{"compound": "SiC", "space_group": "P63/mmc", "method": "r2SCAN", "remark": "doubtful", "formation energy [eV/atom]": 0.50, "measured": "SiC (cubic, beta, F-43m): formation enthalpy -65.3 kJ/mol (298.15 K)"}
{"compound": "ordered LiMg₀.₅Zn₀.₅As", "space_group": "P-4m2, tetragonal", "system": "periodic 1/1 multilayer", "method": "r2SCAN", "formation energy [eV/atom]": -0.76}
{"compound": "Eu₄Sb₂O", "space_group": "I4/mmm, tetragonal", "method": "PBEsol", "volume [Å^3/atom]": 26.9}
{"compound": "ordered Cd₀.₂Hg₀.₂Zn₀.₆S", "space_group": "Imm2, orthorhombic", "method": "Stillinger-Weber (force field)", "volume [Å^3/atom]": 21.7}
{"compound": "zinc-blende MgS", "method": "HSE06", "volume [Å^3/atom]": 22.7, "measured": "MgS (Fm-3m): volume 17.61 Å³/atom (diffraction)"}
{"compound": "HfW₃Se₇Te", "space_group": "P3m1, trigonal", "method": "r²SCAN+D3(BJ)", "remark": "without LO-TO splitting", "ω_max(Γ) [cm^-1]": 296}
{"compound": "HfPd₂O₆", "space_group": "P-31m, trigonal", "method": "MACE-MPA-0 (machine-learned potential)", "remark": "without LO-TO splitting", "ω_max(Γ) [cm^-1]": 682}
{"compound": "LaAlCO", "space_group": "R-3m, rhombohedral", "method": "SevenNet-l3i5+D3(BJ) (machine-learned potential)", "compression modulus [GPa]": 130}
{"compound": "PtAgCu", "space_group": "P3m1, trigonal", "method": "HSE06", "electronic density of states near the Fermi level (within about 0.2 eV) [states/eV per atom]": 0.283, "average electron speed at the Fermi level [10⁵ m/s]": 10.74}
{"compound": "Cu8Ga", "space_group": "I4/mmm", "method": "PBEsol", "volume [Å^3/atom]": 11.6}
{"compound": "Ba2VO4", "space_group": "I4/mmm", "method": "r²SCAN+SOC", "magnetic moment [Bohr magnetons per atom]": 0.14}
{"compound": "ordered Cs₀.₅Rb₀.₅S", "space_group": "Imm2, orthorhombic", "method": "PBEsol", "electron effective mass m* [m₀]": 0.68}
{"compound": "Ta5ZrC3", "space_group": "P3m1", "method": "MACE-MPA-0 (machine-learned potential)", "remark": "doubtful: the cell is unstable against strain in DFT", "C44 [GPa]": 62.25, "isotropic Poisson ratio (VRH)": 0.329, "longitudinal wave velocity of the polycrystalline aggregate [km s⁻¹]": 5.267, "transverse acoustic velocity vT in polycrystalline form [km s⁻¹]": 2.660, "ΘD (elastic) [K]": 366.6}
{"compound": "Ba₂CuNiGe₆", "space_group": "Amm2, orthorhombic", "system": "at a pressure of 4 GPa", "method": "PBEsol", "lowest optical-branch frequency at the BZ center (negative for an imaginary mode) [cm^-1]": 84.69}
{"compound": "MgGeN2", "space_group": "R-3m", "method": "revTPSS", "theoretical VBM–CBM gap [eV]": 0.33, "measured": "MgGeN2 (Pna21): band gap 4.28 eV (film, optical transmittance)"}
{"compound": "Sn2C3", "space_group": "I-4m2", "method": "TM", "formation energy [eV/atom]": 1.12}
{"compound": "ordered Rb₀.₅K₀.₅BrF", "space_group": "Cmcm, orthorhombic", "system": "(100)-plane biaxial strain: +3%", "method": "PBEsol+D3(BJ)", "strain-induced change in total energy [meV/atom]": 8.720, "mean in-plane stress σ∥ (positive = tensile) [GPa]": 1.821}
{"compound": "Ti₂Al", "space_group": "P6₃/mmc, hexagonal", "method": "MS2", "volume [Å^3/atom]": 16.4}
{"compound": "NaCu₂Ag₃Cl₆", "space_group": "C2, monoclinic", "method": "r2SCAN", "reciprocal of the direction-averaged inverse hole effective mass [m₀]": 2.073, "ω_max(Γ) of the simulation cell [cm^-1]": 239.3}
{"compound": "InBiO₃", "space_group": "R-3, rhombohedral", "system": "at a pressure of 2 GPa", "method": "r2SCAN", "lowest optical-branch frequency at the BZ center (negative for an imaginary mode) [cm^-1]": 105.4, "mean electronic dielectric constant ε∞": 5.683, "static refractive index n(0) averaged over directions": 2.384, "birefringence (ne − no)": -0.053}
{"compound": "ordered In₀.₆Al₀.₄P₀.₆As₀.₄", "space_group": "R3m, rhombohedral", "system": "at a pressure of 1.5 GPa", "method": "LDA", "theoretical VBM–CBM gap [eV]": 0.77}
{"compound": "LaScSe₂", "space_group": "P4/mmm, tetragonal", "method": "PBEsol", "C13 [GPa]": 19.53, "C33 [GPa]": 200.3, "C44 [GPa]": 11.90, "direction-averaged Drude plasma frequency [eV]": 5.218, "Drude plasma frequency for light polarized in the basal plane [eV]": 5.200, "c-axis unscreened plasma energy [eV]": 5.253}
{"compound": "Ga3AlP2Sb2", "space_group": "P3m1", "system": "-2% uniaxial strain along [11-20]", "method": "SCAN", "electronic density of states near the Fermi level (within about 0.2 eV) [states/eV per atom]": 0.028}
{"compound": "CsAuCaTe2", "space_group": "Cmme", "method": "sX-LDA", "theoretical VBM–CBM gap [eV]": 2.38}